Formula, Symmetry, Case, Method, Remark, Result, experiment
C₁₄H₁₈Br₂At₂N₂, No. 2, 4.5 GPa, GGA-PBEsol, -, mean electron mass 3.27 m_e, -
lanthanum trifluoride, No. 194, uniaxial [0001] strain of +2%, GW (G₀W₀@PBEsol), -, calculated smallest direct gap 10.72 eV; median energy of the optical transitions 16.16 eV, "unstrained LaF3 (P-3c1): optical gap = 10.1 eV (295 K, synchrotron VUV absorption edge)"
TaV₂ intermetallic, No. 65, uniaxial [100] strain of -0.8%, GGA-PBEsol, -, volume 15 Å³/atom, unstrained TaV2 (Fd-3m): volume = 15.29 Å³/atom (diffraction)
C13H10P4O5, C2, -, PBEsol+D3(BJ), -, mean electron mass 2.89 m_e, -
PtAlIn intermetallic, No. 129, uniaxial [100] strain of +0.75%, r2SCAN-L, -, "density of states within about 0.2 eV of the Fermi level 0.390 states/eV per atom; energy relative to the unstrained cell 0.272 meV/atom; uniaxial stress, positive in tension 0.697 GPa", -
V₂TiReS₈ (vanadium titanium rhenium sulfide), No. 6, -, PET-OMat-S (machine-learned potential), doubtful: it includes the strain energy of another functional's geometry, energy of formation -0.9 eV/atom, -
GaAlSTeSe, P1, P1 order with 43% unlike pairs, HSE06, -, energy of formation -0.7 eV/atom, -
Ge7Si2C, R3m, -, GFN1-xTB (tight binding), -, calculated band gap 0.0 eV, -
LiSr₂AgP₂ (lithium strontium silver phosphide), No. 187, -, r²SCAN, -, lowest optical phonon at the zone centre (negative if imaginary) 94.37 cm⁻¹, -
C₉H₇N₅, No. 2, 3 GPa, HSE06+D3, -, lattice constant a 5.469 Å; lattice constant b 6.762 Å; lattice constant c 10.78 Å; density 1.662 g/cm³; mean distance to the nearest neighbour 1.160 Å; shortest distance from H to its first shell of neighbours 1.077 Å, -
CsNaMnH₆ (cesium sodium manganese hydride), No. 216, -, WC, -, net moment 0.3 μB/atom, -
Hf₂MoSiC₄, No. 156, "ordering with P3m1 symmetry, 30% of pairs unlike", HSE06, doubtful: it includes the strain energy of another functional's geometry, energy of formation 0.0 eV/atom, -
FeCoPd₂ intermetallic, No. 156, -, GGA-PBEsol, -, net moment 1.3 μB/atom, -
EuPt₄Ag intermetallic, No. 216, -, HSE06, not the ground state, calculated band gap 0.0 eV, -
ScHfNi4Al2, P-6m2, -, HSE06, -, energy of formation -0.6 eV/atom, -
ordered Tl₂S₀.₅Se₀.₅, No. 12, -0.8% (010) biaxial strain, r²SCAN, -, density of states within about 0.2 eV of the Fermi level 0.059 states/eV per atom, -
VNbTaO6, P42nm, -, SevenNet-l3i5 (machine-learned potential), not the ground state; without LO-TO splitting, top optical phonon 799 cm-1, -
molybdenum diarsenide, No. 36, 12 GPa, r²SCAN, -, lattice constant a 3.195 Å; lattice constant b 11.56 Å; lattice constant c 5.191 Å; density 8.519 g/cm³; mean distance to the nearest neighbour 2.418 Å; shortest distance from As to its first shell of neighbours 2.357 Å, -
Pt₃Se₄Te₂, No. 8, 4.5 GPa, rMS-RPBEl, -, density of states within about 0.2 eV of the Fermi level 0.314 states/eV per atom, -
AgLi₂LaBi₂ intermetallic, No. 164, -, GGA-PBEsol, -, bulk modulus 49 GPa, -
MgBeSe₂ (magnesium beryllium selenide), No. 122, -, PET-OMat-S (machine-learned potential), -, elastic constant C44 38.26 GPa; Poisson's ratio (Hill average) 0.288; longitudinal speed of sound in a polycrystal 5.080 km/s; transverse speed of sound in a polycrystal 2.772 km/s; elastic Debye temperature 330.0 K, -
LaIrPd intermetallic, No. 74, -, HSE06, -, volume 19 Å³/atom, -
Mo2ZnC, R-3m, -, GGA-PBEsol, -, elastic Debye temperature 432.4 K, -
Cs₂TlAlCl₆ (cesium thallium aluminum chloride), No. 225, -1.5% (111) biaxial strain, DD-PBE0, -, calculated band gap 6.0 eV, -
BeAs₂ (beryllium arsenide), No. 15, 4 GPa, HSE06, -, calculated smallest direct gap 1.078 eV; hole mass (harmonic mean over directions) 0.213 m_e, -
BaCu2TiS4, I222, at 4.5 GPa, LDA, -, hole mass (harmonic mean over directions) 0.309 m_e, -
CFC-13, No. 36, 3 GPa, rVV10, doubtful, hole mass (harmonic mean over directions) 2.761 m_e, -
Ga2Al2NSb3, C2, -, MACE-MPA-0 (machine-learned potential), without LO-TO splitting, top optical phonon 515 cm-1, -
InAl2N2P, P3m1, -, PET-OMAD-S (machine-learned potential), -, energy of formation -0.5 eV/atom, -
Zr₂GeBiTe₂, No. 115, -, LDA, -, volume 23 Å³/atom, -
nitrogen, No. 20, -, HSE06+D3, -, calculated band gap 9.6 eV, "N2 (Pa-3): optical gap = 8.5 eV (film, 6 K, VUV absorption)"
VTiTaC3, Imm2, -, GGA-PBEsol, -, density of states within about 0.2 eV of the Fermi level 0.382 states/eV per atom, -